Simulation summary

Formula, Symmetry, measured, Functional, Result
orthorhombic Ag₂PuS₃, "Immm, no. 71", -, r²SCAN, site moments (Ag) -0.05 μB; site moments (Pu) 4.25 μB
hexagonal BaAg₃Ga₂, "P6/mmm, no. 191", -, r²SCAN, resistivity times mean free path along worst axis 16.4 ×10⁻¹⁶ Ω m²
MoGeAs, C2/m, -, r²SCAN, field gradient Vzz (Mo) -7.58 ×10²¹ V/m²; field gradient's asymmetry (Mo) 0.17; quadrupole coupling size (Mo) 4.03 MHz; highest NQR line (Mo) 1.20 MHz; field gradient Vzz (Ge) -6.58 ×10²¹ V/m²; field gradient's asymmetry (Ge) 0.77
tetragonal LaZnGaAl₂, "I4̄m2, no. 119", -, r²SCAN, states at the Fermi level 0.22 per eV per atom
Ba2SiP2, P21/c, -, r2SCAN + spin-orbit coupling, valence spin splitting 0.00 meV; valence spin splitting coefficient α 0.00 eV Å; conduction spin splitting 0.00 meV; conduction spin splitting coefficient α 0.00 eV Å
monoclinic La₃SbTe₂, "C2/c, no. 15", -, r2SCAN+rVV10, plasma frequency 4.05 eV; rms Fermi velocity 6.41 ×10⁵ m/s; resistivity times mean free path 19.8 ×10⁻¹⁶ Ω m²; lowest plasma frequency 3.89 eV; highest plasma frequency 4.15 eV; resistivity times mean free path along best axis 19.0 ×10⁻¹⁶ Ω m²
orthorhombic Ca₂LaRu, "Cmcm, no. 63", -, r2SCAN+rVV10, field gradient Vzz (Ca) 1.09 ×10²¹ V/m²; field gradient's asymmetry (Ca) 0.56; quadrupole coupling size (Ca) 1.08 MHz; highest NQR line (Ca) 0.224 MHz; field gradient Vzz (La) -11.8 ×10²¹ V/m²; field gradient's asymmetry (La) 0.27
orthorhombic LiAgMgBr₄, "Imma, no. 74", -, r2SCAN+rVV10, mean Bader basin volume (Li) 3.9 Å³; mean Bader basin volume (Ag) 24.2 Å³; mean Bader basin volume (Mg) 6.0 Å³; mean Bader basin volume (Br) 36.2 Å³
Co4CuAl5, P4/mmm, -, r²SCAN, log moment slope with log volume 3.96; hydrostatic bulk modulus 166 GPa
chalcopyrite CuAlS₂, -, "density 3.47 g/cm³ (chalcopyrite), bulk modulus 99 GPa (300 K, X-ray diffraction under pressure)", r²SCAN, shear modulus 38.3 GPa; Young's modulus 100 GPa; Poisson ratio 0.31; density 3.50 g/cm³; hydrostatic bulk modulus 88.3 GPa; universal anisotropy index 0.81
monoclinic Cd₂(AsO₄)F, "C2/c, no. 15", -, HSE, theoretical band gap 3.69 eV
monoclinic Ca₃Pd₄In₇, "C2/m, no. 12", -, r²SCAN, interband ε2 (3 eV) 6.6; interband ε2 (5 eV) 4.9